Calculated properties

- RhSSb (Pca21), at 300 K: r²SCAN a-axis κ_ph within one 100 nm crystallite 8.7 W/(m·K), intragranular κ_lat along the b axis (grain size 100 nm) 7.1 W/(m·K), lattice thermal conductivity κ_L of an individual 100 nm crystallite along the c axis 9.9 W/(m·K)
- ordered Cd0.2Zn0.8S (P3m1), at 300 K: r²SCAN lattice thermal conductivity along the a axis 13 W/(m·K), lattice thermal conductivity κ_l in the b direction 13 W/(m·K), phonon thermal conductivity parallel to c 7.2 W/(m·K)
- Ca3P14Si8 (P21/c): r²SCAN (remark: without LO-TO splitting) highest-frequency Γ mode without LO–TO splitting 524 cm⁻¹
- F10SrTe2 (C2/c): r²SCAN+rVV10 (remark: without LO-TO splitting) highest-frequency Γ mode without LO–TO splitting 621 cm⁻¹
- GeMnO6Ti (P42nm): r²SCAN+U √⟨u_c²⟩ of Mn at 298 K 0.047 angstrom, Mn RMS displacement ⊥ c at 298 K 0.052 angstrom, √⟨u_c²⟩ of Ti at 298 K 0.053 angstrom, Ti RMS displacement ⊥ c at 298 K 0.063 angstrom, √⟨u_c²⟩ of Ge at 298 K 0.048 angstrom, Ge RMS displacement ⊥ c at 298 K 0.056 angstrom
- CrF6Li2 (P21/c): r²SCAN+U and HSE06 wavenumber ν̃ of the most intense IR line 345 cm⁻¹, band strength A of the most intense IR absorption 606 km/mol, total IR intensity 3517 km/mol, highest polar LO phonon frequency 735 cm⁻¹
- Ni2Si (Pnma), at 600 K: r²SCAN phonon frequency below which 50% of the heat is carried 83 cm⁻¹, phonon frequency below which 90% of the heat is carried 199 cm⁻¹
- BaMnNd2S5 (I4/mcm): r²SCAN V/N 23.9 Å3/atom; vs expt.: volume 23.64 Å³/atom (diffraction)